Formula; Space group; System; measured; Method; Result
rock-salt vanadium carbide; Fm-3m; at p = 6 GPa; VC (Fm-3m) at ambient pressure: volume 9.14 Å³/atom (diffraction); DFT (PBE); mean atomic volume 8.8 Å^3/atom
MgCd2ZnSe4; I-4; +1.2% biaxial strain in the (001) plane; -; WC; hole effective mass mh* harmonically averaged over directions 0.257 m₀
GeSc4Te7; P-3m1; -; -; rVV10; "ρ_calc 5.231 g/cc; average distance from each atom to its closest neighbor 2.921 Å; length of lattice vector a 4.188 Å; lattice parameter c 23.94 Å; avg. NN distance at the Sc site (6 neighbors) 2.976 Å"
HfNb2N3; P2/m; at 5 GPa; -; WC; mean atomic volume 10.8 Å^3/atom